DFT results

| Crystal | Space group | Case | lab value | Method | Remark | net magnetization [μB per atom] |
|---|---|---|---|---|---|---|
| C4H12Br4FeP | F-43m | ε_biax = +2% in the (001) plane | - | r2SCAN+D3(BJ) | - | 0.23 |
| Eu2In6Cd | P-3m1 | - | - | HSE06 hybrid DFT | - | 1.60 |
| MnIr2Zn | Fm-3m | - | - | PBEsol+SOC | not the ground state | 0.77 |
| La2NiVO6 | R-3 | pressure: 4.5 GPa | - | HSE06 hybrid DFT | - | 0.10 |
| RbCrS2O8 | P-3 | lattice fixed to that of KCrS2O8 | unstrained RbCrS2O8 (P-3): saturation moment per atom = 0.25 μB (powder, 1.8 K, magnetisation against field) | DFT (PBEsol) | - | 0.25 |
| IrMn7 | Fm-3m | - | - | r2SCAN meta-GGA | doubtful: the cell isn't fully relaxed | 1.49 |
| Co5Al4Ge | P4/mmm | magnetic moments reversed on every other (110) plane | - | DFT (PBEsol) | - | 0.00 |
| CrSn4C5 | P3m1 | - | - | r2SCAN meta-GGA | - | 0.20 |
| SnB2VO6 | R-3 | -1.6% [0001] uniaxial strain | - | OFR2 | - | 0.10 |
| VS | P6_3mc | - | - | r2SCAN meta-GGA | - | 1.50 |
| USn3 | P4/mmm | biaxially strained by +4.5% in the (110) plane, cell otherwise fixed | - | DFT (PBEsol) | - | 0.00 |
| rhombohedral BiFeO3 | - | [0001]–[11-20] shear strain: +5.4% | BiFeO3 (perovskite): saturation moment per atom = 0.01 μB (in a saturating field, 5 K, weak ferromagnetism of canted antiferromagnet, epitaxial film, SQUID magnetometry) | PBEsol+U | - | 0.00 |